## Au$_{2}$PtSc$_{3}$ in P$\bar{3}$m1
PET-OMAD-S (machine-learned potential) results
arithmetic mean of the Voigt and Reuss shear moduli: 42.28 GPa
isotropic Young's modulus in the Voigt–Reuss–Hill (VRH) scheme: 113.5 GPa
highest Γ-point phonon frequency of the simulation cell: 224.3 cm^-1
mixing energy relative to ScAu and ScPt in the Pm$\bar{3}$m structure: 2.983 meV atom⁻¹
VRH Poisson's ratio: 0.342
longitudinal sound speed in the polycrystalline material: 4.009 km/s

## ordered In$_{0.5}$Ga$_{0.5}$N in R3m
PBEsol results
arithmetic mean of the Voigt and Reuss shear moduli: 70.02 GPa
isotropic Young's modulus in the Voigt–Reuss–Hill (VRH) scheme: 182.6 GPa
elastic modulus C$_{11}$: 262.1 GPa
elastic modulus C$_{12}$: 100.6 GPa
elastic modulus C$_{13}$: 88.43 GPa

## antifluorite dimagnesium silicide, uniaxial [001] strain of +1.5%
PBEsol results
arithmetic mean of the Voigt and Reuss shear moduli: 43.52 GPa
isotropic Young's modulus in the Voigt–Reuss–Hill (VRH) scheme: 102.8 GPa
elastic strain energy: 1.375 meV atom⁻¹
uniaxial stress σ (positive in tension): 1.630 GPa
VRH Poisson's ratio: 0.182
longitudinal sound speed in the polycrystalline material: 7.484 km/s
measured: unstrained Mg2Si (Fm-3m): shear modulus = 47.6 GPa (Voigt average from measured stiffnesses), Poisson's ratio = 0.18; unstrained Mg2Si (antifluorite, Fm-3m): Young's modulus = 120 GPa

## cubic gallium monoarsenide
PBEsol results
arithmetic mean of the Voigt and Reuss shear moduli: 43.25 GPa
isotropic Young's modulus in the Voigt–Reuss–Hill (VRH) scheme: 107.5 GPa
elastic modulus C$_{11}$: 109.7 GPa
elastic modulus C$_{12}$: 49.52 GPa
elastic modulus C$_{44}$: 55.16 GPa
measured: shear modulus = 46.6 GPa, Young's modulus = 119 GPa (single crystal), C11 = 119 GPa (cubic, 298 K), C12 = 53.8 GPa (zinc blende, 300 K), C44 = 59.44 GPa (zincblende, single crystal, 298 K, adiabatic)

## CdK$_{4}$Sb$_{2}$ in R$\bar{3}$m
PET-MAD-S 1.6 (machine-learned potential) results
arithmetic mean of the Voigt and Reuss shear moduli: 5.22 GPa
isotropic Young's modulus in the Voigt–Reuss–Hill (VRH) scheme: 13.77 GPa
elastic modulus C$_{11}$: 23.55 GPa
elastic modulus C$_{12}$: 7.50 GPa
elastic modulus C$_{13}$: 5.32 GPa
elastic modulus C$_{33}$: 31.61 GPa

## Al$_{3}$Mo in Pm$\bar{3}$m
r2SCAN results
remark: doubtful: the cell is unstable against strain in DFT
arithmetic mean of the Voigt and Reuss shear moduli: 67.24 GPa
isotropic Young's modulus in the Voigt–Reuss–Hill (VRH) scheme: 172.9 GPa
elastic modulus C$_{11}$: 181.0 GPa
elastic modulus C$_{12}$: 110.9 GPa
elastic modulus C$_{44}$: 103.8 GPa
VRH Poisson's ratio: 0.285

## chalcopyrite copper aluminium ditelluride
PBEsol results
arithmetic mean of the Voigt and Reuss shear moduli: 25.35 GPa
isotropic Young's modulus in the Voigt–Reuss–Hill (VRH) scheme: 66.34 GPa
elastic modulus C$_{11}$: 79.78 GPa
elastic modulus C$_{12}$: 46.28 GPa
elastic modulus C$_{13}$: 47.02 GPa
elastic modulus C$_{33}$: 79.03 GPa

## AlB2-type NbB2 in P6/mmm, at 8 GPa
PET-OMAD-S (machine-learned potential) results
arithmetic mean of the Voigt and Reuss shear moduli: 209.9 GPa
isotropic Young's modulus in the Voigt–Reuss–Hill (VRH) scheme: 496.6 GPa
elastic modulus C$_{11}$: 570.4 GPa
elastic modulus C$_{12}$: 119.1 GPa
elastic modulus C$_{13}$: 154.0 GPa
elastic modulus C$_{33}$: 381.0 GPa
measured: NbB2 (P6/mmm) at ambient pressure: Young's modulus = 630 GPa

## CuAu-ordered In$_{0.5}$Ga$_{0.5}$P in P$\bar{4}$m2, (001)-plane biaxial strain: +3%
PBEsol results
arithmetic mean of the Voigt and Reuss shear moduli: 38.92 GPa
isotropic Young's modulus in the Voigt–Reuss–Hill (VRH) scheme: 97.54 GPa
elastic modulus C$_{11}$: 121.4 GPa
elastic modulus C$_{12}$: 26.49 GPa
elastic modulus C$_{13}$: 51.09 GPa

## Mg2TiSnO6 in R3
PET-OMAD-S (machine-learned potential) results
arithmetic mean of the Voigt and Reuss shear moduli: 77.49 GPa
isotropic Young's modulus in the Voigt–Reuss–Hill (VRH) scheme: 199.1 GPa
highest Γ-point phonon frequency of the simulation cell: 658.5 cm^-1
mixing energy relative to MgTiO$_{3}$ and MgSnO$_{3}$ in the R$\bar{3}$ structure: 31.77 meV atom⁻¹
VRH Poisson's ratio: 0.285
longitudinal sound speed in the polycrystalline material: 7.332 km/s

## α-germanium
PBEsol results
arithmetic mean of the Voigt and Reuss shear moduli: 48.16 GPa
isotropic Young's modulus in the Voigt–Reuss–Hill (VRH) scheme: 116.9 GPa
elastic modulus C$_{11}$: 115.2 GPa
elastic modulus C$_{12}$: 44.25 GPa
elastic modulus C$_{44}$: 59.08 GPa
VRH Poisson's ratio: 0.213
measured: shear modulus = 53.82 GPa (298 K, quasi-isotropic), Young's modulus = 128 GPa, C11 = 129.8 GPa (diamond structure, elastic wave velocity), C12 = 48 GPa (cubic, single crystal, 298 K), C44 = 68 GPa (cubic), Poisson's ratio = 0.207 (isotropic average of measured elastic constants)

## ordered InP$_{0.75}$Sb$_{0.25}$ in P$\bar{4}$3m
PET-OMAD-S (machine-learned potential) results
arithmetic mean of the Voigt and Reuss shear moduli: 27.63 GPa
isotropic Young's modulus in the Voigt–Reuss–Hill (VRH) scheme: 71.31 GPa
elastic modulus C$_{11}$: 81.16 GPa
elastic modulus C$_{12}$: 44.45 GPa
elastic modulus C$_{44}$: 36.35 GPa
VRH Poisson's ratio: 0.290

## NaInSe2 in R-3m
PBEsol results
arithmetic mean of the Voigt and Reuss shear moduli: 25.11 GPa
isotropic Young's modulus in the Voigt–Reuss–Hill (VRH) scheme: 62.82 GPa
elastic modulus C$_{11}$: 88.16 GPa
elastic modulus C$_{12}$: 29.82 GPa
elastic modulus C$_{13}$: 22.23 GPa

## HgBeS$_{2}$ in P$\bar{4}$m2
PET-OMAD-S (machine-learned potential) results
arithmetic mean of the Voigt and Reuss shear moduli: 31.12 GPa
isotropic Young's modulus in the Voigt–Reuss–Hill (VRH) scheme: 81.93 GPa
elastic modulus C$_{11}$: 116.8 GPa
elastic modulus C$_{12}$: 37.07 GPa
elastic modulus C$_{13}$: 62.74 GPa
elastic modulus C$_{33}$: 114.2 GPa

## CuPt-ordered In2PAs in R3m
PBEsol results
arithmetic mean of the Voigt and Reuss shear moduli: 29.27 GPa
isotropic Young's modulus in the Voigt–Reuss–Hill (VRH) scheme: 75.66 GPa
elastic modulus C$_{11}$: 106.2 GPa
elastic modulus C$_{12}$: 41.33 GPa
elastic modulus C$_{13}$: 34.62 GPa
elastic modulus C$_{33}$: 113.7 GPa

## wurtzite zinc monoxide
PBEsol results
arithmetic mean of the Voigt and Reuss shear moduli: 40.77 GPa
isotropic Young's modulus in the Voigt–Reuss–Hill (VRH) scheme: 111.8 GPa
elastic modulus C$_{11}$: 204.0 GPa
elastic modulus C$_{12}$: 123.8 GPa
elastic modulus C$_{13}$: 109.4 GPa
measured: shear modulus = 45.6 GPa (polycrystal, 298 K, density 5700 kg/m3, read from graph), Young's modulus = 120 GPa (303 K), C11 = 209.7 GPa (single crystal, 300 K), C12 = 121.1 GPa (single crystal, 300 K), C13 = 106 GPa (wurtzite, single crystal)

## antifluorite disodium selenide
PBEsol results
arithmetic mean of the Voigt and Reuss shear moduli: 15.23 GPa
isotropic Young's modulus in the Voigt–Reuss–Hill (VRH) scheme: 38.00 GPa
elastic modulus C$_{11}$: 45.73 GPa
elastic modulus C$_{12}$: 14.81 GPa
elastic modulus C$_{44}$: 15.07 GPa

## ordered Ge$_{0.5}$Si$_{0.5}$C in P$\bar{4}$m2, (100)-plane biaxial strain: -2%
PBEsol results
arithmetic mean of the Voigt and Reuss shear moduli: 172.2 GPa
isotropic Young's modulus in the Voigt–Reuss–Hill (VRH) scheme: 414.2 GPa
elastic strain energy: 14.81 meV atom⁻¹
⟨σ$_{∥}$⟩ (tension positive): -10.75 GPa
VRH Poisson's ratio: 0.203

## YAuO2 in P63/mmc
PET-OMAD-S (machine-learned potential) results
arithmetic mean of the Voigt and Reuss shear moduli: 53.02 GPa
isotropic Young's modulus in the Voigt–Reuss–Hill (VRH) scheme: 138.8 GPa
elastic modulus C$_{11}$: 182.7 GPa
elastic modulus C$_{12}$: 51.94 GPa
elastic modulus C$_{13}$: 96.07 GPa
elastic modulus C$_{33}$: 285.5 GPa

## Zr$_{2}$HfCN$_{2}$ in I4mm
MACE-MPA-0 (machine-learned potential) results
arithmetic mean of the Voigt and Reuss shear moduli: 165.0 GPa
isotropic Young's modulus in the Voigt–Reuss–Hill (VRH) scheme: 408.8 GPa
elastic modulus C$_{11}$: 472.1 GPa
elastic modulus C$_{12}$: 169.0 GPa
elastic modulus C$_{13}$: 134.2 GPa
elastic modulus C$_{33}$: 533.4 GPa

## Ru2GeHf in P4/mmm
MACE-MPA-0 (machine-learned potential) results
arithmetic mean of the Voigt and Reuss shear moduli: 98.20 GPa
isotropic Young's modulus in the Voigt–Reuss–Hill (VRH) scheme: 256.8 GPa
elastic modulus C$_{11}$: 340.4 GPa
elastic modulus C$_{12}$: 149.1 GPa
elastic modulus C$_{13}$: 149.5 GPa
elastic modulus C$_{33}$: 438.6 GPa

## rock-salt ScSb in Fm-3m
PET-OMAD-S (machine-learned potential) results
arithmetic mean of the Voigt and Reuss shear moduli: 36.15 GPa
isotropic Young's modulus in the Voigt–Reuss–Hill (VRH) scheme: 91.92 GPa
elastic modulus C$_{11}$: 165.1 GPa
elastic modulus C$_{12}$: 17.93 GPa
elastic modulus C$_{44}$: 21.49 GPa
highest Γ-point phonon frequency of the simulation cell: 213.6 cm^-1

## RuZr$_{2}$B in P6$_{3}$/mmc
PET-MAD-S 1.6 (machine-learned potential) results
arithmetic mean of the Voigt and Reuss shear moduli: 61.57 GPa
isotropic Young's modulus in the Voigt–Reuss–Hill (VRH) scheme: 161.0 GPa
elastic modulus C$_{11}$: 197.0 GPa
elastic modulus C$_{12}$: 93.51 GPa
elastic modulus C$_{13}$: 105.1 GPa
elastic modulus C$_{33}$: 266.8 GPa

## cubic aluminium antimonide
PBEsol results
arithmetic mean of the Voigt and Reuss shear moduli: 28.78 GPa
isotropic Young's modulus in the Voigt–Reuss–Hill (VRH) scheme: 73.30 GPa
elastic modulus C$_{11}$: 80.53 GPa
elastic modulus C$_{12}$: 40.60 GPa
elastic modulus C$_{44}$: 36.78 GPa
VRH Poisson's ratio: 0.273
measured: shear modulus = 31.1 GPa (zincblende, isotropic polycrystal average), Young's modulus = 83 GPa (polycrystal, 298 K), C11 = 89.39 GPa (sphalerite, 300 K, ultrasonic wave propagation), C12 = 43.41 GPa (zinc blende, 300 K), C44 = 41.55 GPa (sphalerite, 300 K, ultrasonic wave propagation), Poisson's ratio = 0.26 (polycrystal, 298 K)